Within r2SCAN, a (10-10)-oriented surface of FeTiP in P-62m (10.2-Å-thick slab) (remark: doubtful: the reference from which the result counts may be unsound) is found to have a surface energy per unit area of 2.13 J/m^2.
Experiment gives CdI2 (P63mc) a volume of 35.47 Å³/atom (diffraction). 16H polytype of CdI2 in P63mc was studied in r²SCAN+D3(BJ), where its volume equals 36.2 Å³/atom.
Within HSE06, a (11-20)-oriented surface of Al5Ga in P-6m2 (4.3-Å-thick slab) is found to have a theoretical band gap Eg of 0.00 eV.
K4AuCuAsP in Cm was studied in DD-RSH-CAM, where its theoretical band gap Eg equals 2.11 eV.